Computed values

With r2SCAN, we obtain for triclinic La2Y68Hf3Mo11O144 (P-1, triclinic) a heat of formation of -3.58 eV atom⁻¹.
Calculations on hexagonal RbHf8Nb3N12 (P-6m2, hexagonal) with r2SCAN yield a heat of formation of -1.62 eV atom⁻¹.
With r2SCAN, we obtain for trigonal CaMg2F6 (P-31m, trigonal) a heat of formation of -3.95 eV atom⁻¹.
With r2SCAN, we obtain for BeZnGe2As4 (I-4) a heat of formation of -0.23 eV atom⁻¹.
With r2SCAN, we obtain for orthorhombic MnCo4Ga3 (Pmmm, orthorhombic) a heat of formation of -0.20 eV atom⁻¹.
Calculations on orthorhombic Zn2Be2SeS3 (Pmn21, orthorhombic) with r2SCAN yield a heat of formation of -1.01 eV atom⁻¹.
With r2SCAN+rVV10, we obtain for monoclinic Cd3Te2Cl2 (C2/c, monoclinic) a heat of formation of -0.88 eV atom⁻¹.
Calculations on monoclinic LaAc2GaN3 (P21, monoclinic) with PBEsol yield a heat of formation of -1.11 eV atom⁻¹.
With r2SCAN, we obtain for monoclinic NiPd3Ge4 (P21/m, monoclinic) a heat of formation of -0.36 eV atom⁻¹.
Calculations on alpha-BiTaO4 with HSE06 yield a heat of formation of -2.26 eV atom⁻¹.
Calculations on tetragonal Sc2Mg2Ru (I4/mmm, tetragonal) with r2SCAN+rVV10 yield a heat of formation of -0.33 eV atom⁻¹.
With r2SCAN+rVV10, we obtain for CrTaO4 (I41md) a heat of formation of -2.88 eV atom⁻¹.
Calculations on Au2Zr6N5 (R-3m) with r2SCAN yield a heat of formation of -1.57 eV atom⁻¹.
Calculations on monoclinic Mo6Os7Ir2N3 (Cm, monoclinic) with r2SCAN yield a heat of formation of -0.24 eV atom⁻¹.
With r2SCAN+rVV10, we obtain for triclinic Hg2HfBr6 (P-1, triclinic) a heat of formation of -1.06 eV atom⁻¹.
Calculations on RbPbCl3 (Pnma) with PBEsol yield a heat of formation of -1.54 eV atom⁻¹.
Calculations on VS2 (R-3m) with r2SCAN+rVV10 yield a heat of formation of -0.80 eV atom⁻¹.
With HSE06, we obtain for GdTiO3 (Pnma) a heat of formation of -3.37 eV atom⁻¹.
Calculations on tetragonal CrTi2O6 (I41/amd, tetragonal) with r2SCAN yield a heat of formation of -2.89 eV atom⁻¹.
Calculations on SrCu2O3 (Cmmm) with r2SCAN+U yield a heat of formation of -1.59 eV atom⁻¹.
Calculations on monoclinic Si7O4N2 (P21, monoclinic) with r2SCAN yield a heat of formation of -1.66 eV atom⁻¹.
Calculations on monoclinic BaSiP2 (C2/c, monoclinic) with r2SCAN yield a heat of formation of -0.88 eV atom⁻¹.
Calculations on cubic Ca3InTe4 (Pm-3m, cubic) with PBEsol yield a heat of formation of -1.29 eV atom⁻¹.
Measurements on Dy2O2S (P-3m1) find a formation enthalpy of -1762 kJ/mol (powder, average of compiled experimental values). Calculations on Dy2O2S (P63/mmc) with r2SCAN yield a heat of formation of -3.55 eV atom⁻¹.